DFT results

At the SevenNet-0 (machine-learned potential) level, InAu5 in P-62m, No. 189 (remark: doubtful: it relaxed to a cell whose proportions differ from the given one's by over 8%) shows a cell volume per atom of 18.8 A^3/atom.
According to DFT-r2SCAN, Al9PtMoW in P312, No. 149 has a cell volume per atom of 15.1 A^3/atom.
At the r2SCAN+D3(BJ) level, cubic perovskite CsCaBr3 in Pm-3m (+0.5% uniaxial strain along [001]) shows a cell volume per atom of 36.7 A^3/atom.
At the MACE-MPA-0 (machine-learned potential) level, Cu6MoNb in P4/mmm, No. 123 shows a cell volume per atom of 13.3 A^3/atom.
According to TPSS, CaRhSiN in P4/nmm has a cell volume per atom of 15.7 A^3/atom.
According to r2SCAN+D3(BJ)-ATM, α-CdP2 has a cell volume per atom of 23.1 A^3/atom. Experiment gives it a volume of 23.07 Å³/atom (diffraction).
At the DFT-r2SCAN level, CuSrGe3 in I4mm, No. 107 shows a cell volume per atom of 19.9 A^3/atom.
According to MACE-MPA-0 (machine-learned potential), AuTaHf in P4/nmm, No. 129 has a cell volume per atom of 19.0 A^3/atom.
At the SevenNet-0 (machine-learned potential) level, Pt8Ta in I4/mmm, No. 139 shows a cell volume per atom of 15.9 A^3/atom.
According to DFT-HSE06, ordered Rb0.5K2.5P in P3m1, No. 156 has a cell volume per atom of 36.1 A^3/atom.
At the r2SCAN+rVV10 level, Yb2ScInO in P4/mmm shows a cell volume per atom of 19.9 A^3/atom.
At the DFT-HSE06 level, GaAlB2P4 in Pm (-1.6% biaxial strain in the (100) plane) shows a cell volume per atom of 15.5 A^3/atom.
According to DFT-r2SCAN, Ge2SSe in I-42d has a cell volume per atom of 25.6 A^3/atom.
At the DFT-r2SCAN level, PbIn2Br2I2 in C2/m, No. 12 (biaxially strained by +2.4% in the (100) plane) shows a cell volume per atom of 40.0 A^3/atom.
At the vdW-DF3-opt1 level, VInO4 in I41/a, No. 88 shows a cell volume per atom of 10.9 A^3/atom. Measurements on VInO4 (Cmcm) find a volume of 13.53 Å³/atom (diffraction).
At the MACE-MPA-0 (machine-learned potential) level, Ni2ReTi3 in P4/mmm, No. 123 (uniaxially strained by +3% along [100]) shows a cell volume per atom of 14.3 A^3/atom.
At the DFT-HSE06 level, Sn4Au2Pd in R-3m, No. 166 (uniaxially strained by +3% along [0001]) shows a cell volume per atom of 23.2 A^3/atom.
According to DFT (LDA), In4Al3P6Sb in Cm has a cell volume per atom of 23.5 A^3/atom.
According to DFT-r2SCAN, RbSe in P-6m2, No. 187 has a cell volume per atom of 39.2 A^3/atom.
According to rVV10, C2F6S in P21/m, No. 11 has a cell volume per atom of 13.6 A^3/atom.
At the PET-MAD-S 1.6+D3(BJ) (machine-learned potential) level, Pb2MgI6 in C2/m, No. 12 (uniaxially strained by +1.5% along [010]) shows a cell volume per atom of 40.4 A^3/atom.
According to DFT-r2SCAN, zinc-blende ZnS in F-43m, No. 216 (uniaxially strained by +2% along [110]) has a cell volume per atom of 19.7 A^3/atom. When unstrained ZnS (F-43m) is measured, the volume is 20.51 Å³/atom (diffraction).
At the MACE-MPA-0 (machine-learned potential) level, cubic antiperovskite SnSr3O shows a cell volume per atom of 27.5 A^3/atom.
According to OFR2, FeCaO2 in P4/mmm, No. 123 has a cell volume per atom of 11.4 A^3/atom. Measurements on it find a volume of 12.69 Å³/atom (diffraction).
At the DFT-r2SCAN level, Cu8Ru in I4/mmm, No. 139 (3 GPa) shows a cell volume per atom of 11.6 A^3/atom.
At the HSE06+D3 level, Bi2STeI2 in P3m1, No. 156 shows a cell volume per atom of 36.1 A^3/atom.
According to DFT (LDA), WMgS4 in C2/c, No. 15 has a cell volume per atom of 20.4 A^3/atom.
According to DFT-r2SCAN, ordered Sn0.25Si0.75 in P-4m2, No. 115 (uniaxially strained by -1.5% along [100]) has a cell volume per atom of 23.2 A^3/atom.
At the r2SCAN+D4 level, AuPS2 in Pm, No. 6 (biaxially strained by +1% in the (100) plane) shows a cell volume per atom of 22.4 A^3/atom.
At the DFT (LDA) level, rock-salt BaO shows a cell volume per atom of 20.3 A^3/atom.
According to SevenNet-0 (machine-learned potential), AgScTe2 in P3m1, No. 156 has a cell volume per atom of 30.0 A^3/atom.
At the r2SCAN+rVV10 level, ordered PbS0.5Se0.5 in I41/amd, No. 141 (2 GPa) shows a cell volume per atom of 26.7 A^3/atom.